| formula | symmetry | measured | theory | result |
|---|---|---|---|---|
| TlCa$_{2}$AcSe$_{4}$ | #10 | - | r²SCAN+rVV10 shifted to the HSE06 gap | index of refraction along b at a wavelength of 589 nm 2.64; a-axis refractive index at 589 nm 2.66; refractive index at 589 nm normal to the ab plane 2.71 |
| C$_{22}$H$_{16}$Cd$_{3}$N$_{30}$S$_{6}$ | #2 | - | r²SCAN+rVV10 | mean Bader atomic volume of cadmium 16.2 Å³; mean Bader atomic volume of carbon 9.3 Å³; mean Bader atomic volume of nitrogen 14.4 Å³; mean Bader atomic volume of hydrogen 5.5 Å³; mean Bader atomic volume of sulfur 31.2 Å³ |
| Ba5Bi2AsO | Cmc21 | - | HSE06 hybrid DFT | computed E$_{gap}$ 0.00 eV |
| wurtzite-stannite Cu2ZnGeS4 | - | smallest direct gap 2.38 eV (300 K, electrolyte electroreflectance), band gap 2.07 eV (10 K, polarized absorption) | HSE06 hybrid DFT | computed minimum vertical gap between the valence and conduction bands 1.78 eV; bandgap calculated with spin–orbit coupling (SOC) 1.77 eV |